{"compound": "Pd2GeSi", "space_group": "No. 4", "system": "(001) plane strained biaxially by +1.2%", "method": "DFT-PBEsol", "DOS within ~0.2 eV of E_F [states/eV per atom]": 0.316, "E_strained − E_unstrained [meV per atom]": 1.695, "average of the two in-plane principal stresses (tension taken as positive) [GPa]": 1.560}
{"compound": "K2OsCl5Br", "space_group": "I4mm", "method": "SevenNet-l3i5 (machine-learned potential)", "formation energy [eV atom⁻¹]": -1.17}
{"compound": "ScAlO3", "space_group": "No. 160", "method": "MACE-MPA-0 (machine-learned potential)", "remark": "without LO-TO splitting", "highest-frequency Γ mode without LO–TO splitting [cm⁻¹]": 620}
{"compound": "K2H2OS", "space_group": "No. 6", "method": "DFT-PBEsol", "average K-site bond length (first coordination sphere) [Å]": 3.042}
{"compound": "Na2LiNi3O6", "space_group": "No. 2", "system": "(010) plane strained biaxially by -3%", "method": "DFT-HSE06", "net spin moment [μ_B/atom]": 0.25}
{"compound": "SnTaSe2Te2", "space_group": "No. 8", "method": "PBE+D3(BJ)", "calculated energy gap [eV]": 0.00}
{"compound": "W3MoS4Te4", "space_group": "No. 156", "system": "(0001) plane strained biaxially by -2%", "method": "rev-vdW-DF2", "length of lattice vector a [Å]": 3.277, "lattice constant c [Å]": 26.74, "calculated density [g/cc]": 8.590, "mean nearest-neighbor separation [Å]": 2.545, "shortest Mo nearest-neighbour distance [Å]": 2.416, "distance from molybdenum to the furthest atom in its first coordination sphere [Å]": 2.713}
{"compound": "ZnPb3O4", "space_group": "No. 99", "system": "ε_[100] = +1%, uniaxial", "method": "HSE06@PBE", "calculated energy gap [eV]": 2.33}
{"compound": "ZnReS4", "space_group": "P2/m", "system": "at 12 GPa", "method": "DFT-PBEsol", "distance from rhenium to the furthest atom in its first coordination sphere [Å]": 2.318, "(V − V_0)/V_0 [%]": -8.017}
{"compound": "TiWO5", "space_group": "No. 6", "method": "PET-OMat-S (machine-learned potential)", "volume [Å3/atom]": 12.4}
{"compound": "Ag2CuSn", "space_group": "No. 31", "system": "(100) plane strained biaxially by +0.8%", "method": "DFT-PBEsol", "DOS within ~0.2 eV of E_F [states/eV per atom]": 0.275, "E_strained − E_unstrained [meV per atom]": 0.707, "average of the two in-plane principal stresses (tension taken as positive) [GPa]": 0.907}
{"compound": "LaAuAl3", "space_group": "I4mm", "system": "at 1.5 GPa", "method": "DFT-PBEsol", "volume [Å3/atom]": 20.1}
{"compound": "WZrSi2", "space_group": "No. 26", "method": "DFT-PBE", "volume [Å3/atom]": 15.9}
{"compound": "2H-CuAlO2", "space_group": "P63/mmc", "method": "DFT-PBE", "volume [Å3/atom]": 10.3, "expt.": "volume = 9.99 Å³/atom (diffraction)"}
{"compound": "PbCdI4", "space_group": "No. 156", "method": "PBEsol+D3", "formation energy [eV atom⁻¹]": -1.03}
{"compound": "ZrMoN2", "space_group": "P-3m1", "system": "at 5 GPa", "method": "DFT-PBEsol", "remark": "doubtful", "DOS within ~0.2 eV of E_F [states/eV per atom]": 0.314}
{"compound": "PbSi5C5Sn", "space_group": "No. 156", "method": "vdW-DF-C09", "DOS within ~0.4 eV of E_F [states/eV per atom]": 0.129}
{"compound": "vacancy-ordered double perovskite Cs2WCl6", "space_group": "Fm-3m", "method": "PW91", "DOS within ~0.2 eV of E_F [states/eV per atom]": 1.330}
{"compound": "H3Cu2O3Cl", "space_group": "No. 166", "method": "DFT (LDA)", "calculated energy gap [eV]": 0.00}
{"compound": "SnSi3C4", "space_group": "No. 215", "system": "ε_[111] = -1%, uniaxial", "method": "DFT-PBEsol", "length of lattice vector a [Å]": 4.512, "calculated density [g/cc]": 4.538, "mean nearest-neighbor separation [Å]": 1.928, "shortest Sn nearest-neighbour distance [Å]": 2.094, "distance from tin to the furthest atom in its first coordination sphere [Å]": 2.101, "average transverse strain [%]": 0.138}
{"compound": "Ba3Hg3As2P", "space_group": "No. 174", "method": "DFT-PBE", "volume [Å3/atom]": 30.0}
{"compound": "Mo3CrCN3", "space_group": "No. 6", "system": "1.5 GPa", "method": "PET-MAD-S 1.6 (machine-learned potential)", "volume [Å3/atom]": 9.6}
{"compound": "BP", "space_group": "P63/mmc", "method": "rev-vdW-DF2", "calculated density [g/cc]": 2.169, "mean nearest-neighbor separation [Å]": 1.856, "length of lattice vector a [Å]": 3.215, "lattice constant c [Å]": 7.148, "average of the 3 shortest interatomic distances from the P site [Å]": 1.856, "expt.": "BP (sphalerite, F-43m): density = 2.9 g/cm³ (low-temperature form)"}
{"compound": "MnCoNi6", "space_group": "P4/mmm", "system": "-1% uniaxial strain along [110]", "method": "MEAM (force field)", "E_strained − E_unstrained [meV per atom]": 0.819, "uniaxial stress (tension positive) [GPa]": -2.394}
{"compound": "TiWN2", "space_group": "No. 166", "method": "DFT-PBE", "volume [Å3/atom]": 9.9}
{"compound": "Pb2HfTiO6", "space_group": "No. 99", "system": "(001) plane strained biaxially by +0.8%", "method": "DFT-PBE", "out-of-plane strain ε_⊥ for the (001) orientation [%]": -1.558}
{"compound": "Y3Ti3Al2C2", "space_group": "No. 99", "method": "DFT-PBE", "DOS within ~0.2 eV of E_F [states/eV per atom]": 0.709}
{"compound": "Mg4Zn3O7", "space_group": "No. 166", "system": "R-3m site ordering, fraction of unlike pairs = 29%", "method": "DFT-PBE", "volume [Å3/atom]": 9.8}
{"compound": "Fe3Co3Ni4", "space_group": "No. 99", "system": "ε_[001] = -2%, uniaxial", "method": "DFT-PBE", "net spin moment [μ_B/atom]": 1.55, "expt.": "unstrained Fe3Co3Ni4 (alloy, Fm-3m): saturation moment per atom = 1.459 μB (saturation magnetisation from 60-300 K extrapolated to 0 K)"}
{"compound": "NaBaZrBiO6", "space_group": "P4/nmm", "system": "-1.5% uniaxial strain along [110]", "method": "DFT-r2SCAN", "volume [Å3/atom]": 14.4}
{"compound": "TaGe", "space_group": "No. 216", "method": "DFT-r2SCAN", "DOS within ~0.2 eV of E_F [states/eV per atom]": 0.698, "average electron speed at the Fermi level [10⁵ m/s]": 4.264}
{"compound": "Bi6TeSe5", "space_group": "No. 156", "system": "(0001) plane strained biaxially by -1.5%", "method": "PBE+D3(BJ)", "out-of-plane strain ε_⊥ for the (0001) orientation [%]": 1.781}